C6H2K2N2O4 (Pnma): theory against experiment

Volume
- calculated, r²SCAN+rVV10: 11.72 Å³/atom
- experiment: 12.24 Å³/atom (293 K, diffraction)